First-principles data

formula & space group & case & method & remark & result & measured \\
\hline
rhombohedral CdSnSSe & No. 160 & on the lattice of PbSnSSe & PBEsol & - & ⟨d$_{NN}$⟩ 2.752 Å; ⟨d⟩ from the Cd site to its 6 NNs 2.913 Å & - \\
trigonal GaInAsSb & No. 156 & - & MACE-MPA-0 (machine-learned potential) & without LO-TO splitting & top zone-centre optical mode 223 cm⁻¹ & - \\
γ-InSe & - & +1% uniaxial strain along [0001] & PET-OMat-S+D3(BJ) (machine-learned potential) & - & lowest Γ-point phonon frequency excluding acoustic modes (imaginary reported as negative) 37.61 cm⁻¹ & - \\
trigonal MgNiO$_2$ & No. 164 & - & MACE-MPA-0 (machine-learned potential) & - & bulk modulus B$_0$ 169 GPa & - \\
orthorhombic RbBF$_4$ & No. 63 & - & r²SCAN & - & mean atomic volume 18.0 Å^3/atom & RbBF4 (Pnma): volume = 15.61 Å³/atom (diffraction) \\
monoclinic Ag$_2$Ti$_7$Mn$_2$O$_{19}$ & No. 12 & - & PBE+U & - & mean atomic volume 12.0 Å^3/atom & - \\
spinel V$_3$O$_4$ & - & +2.4% biaxial strain in the (001) plane & AM05 & - & magnetization M 0.94 μB/atom & - \\
monoclinic CSi$_2$O$_6$ & No. 5 & - & revPBE & - & calculated band gap 6.03 eV & - \\
monoclinic GaTaO$_4$ & No. 5 & - & PBEsol & doubtful: it includes the strain energy of another functional's geometry & energy relative to the P3121 ordering -10.25 meV/atom & - \\
HfTiV2O8 & Pm & - & PBE & - & magnetization M 0.17 μB/atom & - \\
monoclinic AuCu$_5$Sn$_4$Bi$_2$ & No. 8 & -2.25% biaxial strain in the (001) plane & r²SCAN & - & lattice constant a 21.85 Å; lattice constant b 4.152 Å; lattice parameter c 5.241 Å; theoretical density 9.829 g/cm^3; ⟨d$_{NN}$⟩ 2.651 Å; shortest Au–neighbor distance in the first coordination shell 2.614 Å & - \\
Cu2ZnSnS4 & I-4 & -2.25% uniaxial strain along [001], other dimensions held & PBEsol & - & calculated band gap 0.17 eV & - \\